Computed values

chalcopyrite AgAlSe₂; HSE06; calculated band-gap energy 2.31 eV [expt.: band gap 2.55 eV (chalcopyrite)]
Li₂TeS₃ in P2₁/c; r2SCAN+rVV10; calculated band-gap energy 1.18 eV [expt.: band gap 1.95 eV (powder, diffuse reflectance)]
Nb₃Co₄B₇ in Cmcm; r²SCAN; calculated band-gap energy 0.00 eV
BaSr₃Y₂Os₂O₁₂ in Pn3̄; HSE06; calculated band-gap energy 2.03 eV
α-PbO2-type ZnF₂; HSE06; calculated band-gap energy 6.27 eV [expt.: ZnF2 (P42/mnm): band gap 7.0 eV]
Li₅NbO₅ in C2/m; DD-RSH-CAM with spin-orbit coupling; calculated band-gap energy 6.35 eV
Tl₄SeI₂ in Cmce; HSE06; calculated band-gap energy 1.27 eV
Na2MgBr4 in Cmmm; r²SCAN; calculated band-gap energy 4.99 eV
Bi₃AsTe₃ in P2₁/m; HSE06 (remark: without spin-orbit coupling); calculated band-gap energy 0.38 eV
Sr₃Ga₃N₅ in P1̄; r²SCAN; calculated band-gap energy 1.87 eV
PN₂H in P2₁2₁2₁; HSE06; calculated band-gap energy 6.27 eV
Ruddlesden–Popper Cs₂PbBr₄; HSE06; calculated band-gap energy 2.75 eV